{"compound": "Ba2PdO2F2", "space_group": "I4/mmm, no. 139", "method": "r2SCAN, with independent particles", "imaginary part of the film's refractive index at 365 nm": 0.48, "film n at 365 nm": 2.18}
{"compound": "TmS", "space_group": "P63/mmc", "method": "DFT-r2SCAN", "density ρ [g cm⁻³]": 8.36, "energy relative to competing phases [meV per atom]": 25, "total DOS at the Fermi energy [per eV per atom]": 0.41}
{"compound": "Zn2Ge3O8", "space_group": "P4_332, no. 212", "method": "DFT-r2SCAN", "formation energy from the elements [eV atom⁻¹]": -1.78}
{"compound": "Fe2Sn3Sb", "space_group": "Fmm2, no. 42", "method": "DFT-r2SCAN", "modulus of rigidity (G) [GPa]": 43, "elastic modulus (E) [GPa]": 109}
{"compound": "LuBiCl6", "space_group": "C2", "system": "gap: HSE06, wavelength: 193, period: 100, width: 30, height: 150", "method": "PBEsol with the gap of HSE06, with independent particles", "film n at 193 nm": 2.17, "imaginary part of the film's refractive index at 193 nm": 1.23}
{"compound": "Na2W2O7", "space_group": "Ima2", "method": "DD-r2SCANH with spin-orbit coupling", "lowest direct band-to-band transition energy minus band gap in DD-r2SCANH [eV]": 0.00}
{"compound": "TiNbAl2", "space_group": "P4/mmm", "method": "DFT-PBEsol", "average volume per atom [Å³ per atom]": 16.0}
{"compound": "Nb2N3", "space_group": "Pnma, no. 62", "method": "DFT-r2SCAN", "formation energy from the elements [eV atom⁻¹]": -1.13}
{"compound": "AlAsO4", "space_group": "Cmmm, no. 65", "experiment": "AlAsO4 (P3121): volume = 13.66 Å³/atom (diffraction)", "method": "r2SCAN, at 300 K with vibrations", "r2SCAN volume at 300 K including vibrational effects [Å³ per atom]": 9.05}
{"compound": "SrC2N4H2", "space_group": "C2/c, no. 15", "method": "r2SCANh", "average volume per atom [Å³ per atom]": 11.8}
{"compound": "Zn2Si5O12", "space_group": "P212121", "method": "DFT-r2SCAN", "formation energy from the elements [eV atom⁻¹]": -2.73}
{"compound": "Mn5Sn7", "space_group": "I4mm", "system": "(111) surface", "method": "DFT-r2SCAN", "surface energy [J/m2]": 0.71}